Calculated properties

We ran GGA-PBE on a neutral vacant Si site (next to 1 C) in Si7C (space group P-43m) (32-atom cell) and found that its largest shift of a host atom is 0.412 Å.

Experiment gives Sb2SeTe2 (R-3m) a volume of 30.32 Å³/atom (302 K, diffraction). We ran rVV10 on tetradymite-type Sb2SeTe2 and found that its volume is 32.2 Å³/atom.

When Nb3CN2 (space group P-6m2) is calculated with MACE-MPA-0 (machine-learned potential), the elastic constant C44 is 81.93 GPa, the Poisson's ratio (Hill average) is 0.340, the longitudinal speed of sound in a polycrystal is 7.939 km/s, the transverse speed of sound in a polycrystal is 3.913 km/s and the elastic Debye temperature is 584.9 K.

We ran GGA-PBEsol on a neutral vacant Ge site in Si2CGe (space group P-4m2) (32-atom cell) and found that its mean outward shift of the defect site's first shell of neighbours is -0.441 Å and its largest shift of a host atom is 0.563 Å.

We ran PBE+D3 on Cs4SnPbCl12 (space group P4/mmm) (remark: doubtful) and found that its hole mass (harmonic mean over directions) is 1.755 m_e.

We ran PW91 on a neutral vacant Ga site in GaNbC2 (space group P6_3mc) (32-atom cell, from the pure elements) (remark: doubtful: it includes the strain energy of another functional's geometry) and found that its formation energy is 4.94 eV.

In the lab, bulk AlN (zinc blende, F-43m) shows a band gap of 5.34 eV (indirect). When the (110) surface of AlN (space group F-43m) (9.3 Å film) is calculated with r²SCAN, the calculated band gap is 3.15 eV.

When Te substituting for As in GaAlNAs (space group R3m) (1 in 7) is calculated with GGA-PBE, the substitution energy is 0.66 eV.

When GeSiO4 (space group Cmmm) is calculated with rSCAN, the volume is 8.6 Å³/atom.

When Cd2Zn3S3Se2 (space group R3m) is calculated with GGA-PBEsol, the electron effective mass is 0.12 m_e.

We ran r²SCAN on RuIr2Si6 (space group P-3m1) and found that its density of states within about 0.4 eV of the Fermi level is 0.419 states/eV per atom.

When the (11-20) surface of PbZnSSe (space group P3m1) (7.9 Å film) is calculated with GGA-PBEsol (remark: doubtful: the cells may differ in a second way, such as a distortion that only some of them made, so their differences needn't come from the stated change), the ionization potential is 5.42 eV.

We ran GGA-PBEsol on a sheet of TlInI2 (remark: doubtful: it includes the strain energy of another functional's geometry) and found that its formation energy is -0.57 eV/atom.

We ran GGA-PBE on the (10-10) surface of MgLiP (space group P-62m) (22.7 Å film) and found that its mean distance to the nearest neighbour is 2.546 Å, its distance between the film's outermost nuclei is 21.09 Å and its shortest distance between two atoms is 2.432 Å.

We ran r²SCAN on Sn substituting for As in ZrCuSiAs (space group P4/nmm) (1 in 8) and found that its substitution energy is 1.70 eV.

We ran SevenNet-l3i5+D3(BJ) (machine-learned potential) on a neutral vacant Se site (next to 3 Ga) in YGaSe3 (space group P3m1) (35-atom cell, from the pure elements) and found that its formation energy is 2.82 eV.

When a sheet of Sb4SSe2Te3 (space group Cm) (3 layers) is calculated with PBE+D3(BJ) (remark: doubtful), the work function is 4.19 eV.

When In (tetragonal, In type, I4/mmm) is measured, the work function is 4.08 eV. We ran GGA-PBEsol on a (111)-oriented surface of bcc indium (7.7 Å film) and found that its work function is 3.95 eV.

We ran GGA-PBEsol on the (100) surface of Fe4Co (space group C2/m) (17.1 Å film) and found that its mean distance to the nearest neighbour is 2.389 Å, its distance between the film's outermost nuclei is 15.85 Å and its shortest distance between two atoms is 2.311 Å.

We ran LAK on a (100)-oriented surface of HInO2 (space group Pmn2_1) (10.0 Å film) and found that its ionization potential is 6.75 eV.

When La3Y3Nb2O14 (space group C2) is calculated with r²SCAN (remark: doubtful: the cell and its end members may not have kept one structure), the energy of mixing from La3NbO7 and Y3NbO7 in the Cmcm structure is 4.693 meV/atom.

In experiments on Ni3Sn4 (C2/m), the formation enthalpy is -168 kJ/mol (solution calorimetry in liquid tin). We ran PET-OMat-S (machine-learned potential) on Ni3Sn4 (space group C2/m) and found that its formation energy is -0.23 eV/atom.

We ran GGA-PBEsol on a neutral O vacancy (site 3 of 4) in HfTi3O8 (space group P-4m2) (48-atom cell) (remark: doubtful: the moment doesn't fit the electron count, so bands are partly filled on this k-mesh) and found that its net spin moment of the cell is 1.333 μB and its largest spin moment on one atom is 0.141 μB.

We ran r²SCAN on a substitutional Ge dopant in rhombohedral antimony (space group R-3m) (1 in 32) and found that its substitution energy is 0.30 eV.

We ran r2SCAN+D3(BJ) on a sheet of Sn2AsPCl2 (space group Pm) (3 layers) and found that its cleavage energy is 0.35 J/m2.

When an atomically thin sheet of GeS2 (germanium disulfide) (space group P4_2/nmc) (1 layer) is calculated with HSE06@PBE, the ionization potential is 6.31 eV.

When Si4GeC3 (space group P-43m) is calculated with LDA (remark: doubtful), the density of states within about 0.4 eV of the Fermi level is 0.108 states/eV per atom.

We ran MS2 on VSnH (space group P-6m2) and found that its density of states within about 0.4 eV of the Fermi level is 0.689 states/eV per atom.

When Cd4ZnS2Se3 (space group Imm2) is calculated with PET-OMAD-S (machine-learned potential), the lowest optical phonon at the zone centre (negative if imaginary) is 32.34 cm⁻¹.

When a (11-20)-oriented surface of InAlO3 (space group R3m) (4.9 Å film) is calculated with HSE06@PBE, the calculated smallest direct gap is 2.880 eV.

We ran GGA-PBE on a neutral As vacancy (site 4 of 4) in In2Ga3PAs4 (space group Cm) (30-atom cell) (remark: doubtful) and found that its net spin moment of the cell is 0.012 μB and its largest spin moment on one atom is 0.001 μB.

We ran HSEsol on a (11-20)-oriented surface of LuCuNI (space group P3m1) (5.6 Å film) and found that its calculated smallest direct gap is 2.148 eV.